{"formula": "LaPt2Sn2", "sg": "P4/nmm", "case": "(101) slab", "xc": "r2SCAN meta-GGA", "vacuum work function [eV]": 3.39}
{"formula": "Cs2SbF5", "sg": "Cmcm", "xc": "G0W0@r2SCAN", "smallest direct quasiparticle gap from G0W0 on top of r2SCAN [eV]": 8.19, "difference between the direct and fundamental band gaps (G0W0 from r2SCAN) [eV]": 0.07}
{"formula": "RaBaO2", "sg": "Pmmn", "xc": "r2SCAN meta-GGA", "hydrogenic acceptor binding energy [meV]": 20.52, "orbit radius of an acceptor-bound hole in the hydrogenic model [angstrom]": 5.0, "static dielectric constant for point-charge screening": 74.4}
{"formula": "InBS3", "sg": "Cc", "xc": "HSE06 hybrid DFT", "calculated Eg [eV]": 2.92}
{"formula": "Cu2O grown at 600 °C (anion share 0.65) with Li at a doping level of 10^17 cm⁻³", "xc": "r2SCAN", "acceptor energy level [eV]": 0.145}
{"formula": "TiPdGe", "sg": "Pnma", "xc": "r2SCAN meta-GGA", "net magnetic moment μ [μB per atom]": 0.00}
{"formula": "ZrSnS3", "sg": "Pnma", "xc": "DFT (PBEsol)", "mean atomic volume [Å³/atom]": 23.1, "measured": "volume = 23.63 Å³/atom (295 K, diffraction)"}
{"formula": "YOF (yttrium oxyfluoride)", "sg": "P-3m1", "xc": "r2SCAN meta-GGA", "formation enthalpy [eV per atom]": -4.18, "measured": "YOF (R-3m): formation enthalpy = -1235 kJ/mol (powder, 298 K, oxide melt drop solution calorimetry)"}
{"formula": "ThRh", "sg": "Cmcm", "xc": "r2SCAN+rVV10", "formation enthalpy [eV per atom]": -0.97, "measured": "formation enthalpy = -232.6 kJ/mol (orthorhombic, 298 K)"}
{"formula": "ScNi3Ru3P4", "sg": "P-6m2", "xc": "r2SCAN meta-GGA", "mean atomic volume [Å³/atom]": 12.8}
{"formula": "MoS2: monolayer MoS2 with 2 C and 1 O added, and 2 S removed, structure 4cab3f", "xc": "PBEsol", "energy change from the start [eV]": -1.84}
{"formula": "α-gallium arsenate", "xc": "r2SCAN+rVV10, averaged at 300 K", "average effective mass of holes [m_e]": 12.68}
{"formula": "Zn3Te2Br2", "sg": "Cm", "xc": "HSE06 hybrid DFT", "calculated direct band gap [eV]": 2.23}
{"formula": "Sr3In2O5Br2", "sg": "I4/mmm", "xc": "r2SCAN+rVV10", "mean atomic volume [Å³/atom]": 18.1}
{"formula": "HoRuSi", "sg": "Pnma", "case": "(101) slab", "xc": "RPBE", "ΔE_N (RPBE) [eV]": -0.73}
{"formula": "TlPO3 (thallium metaphosphate)", "sg": "P2_1/c", "xc": "r2SCAN meta-GGA", "mean atomic volume [Å³/atom]": 16.4}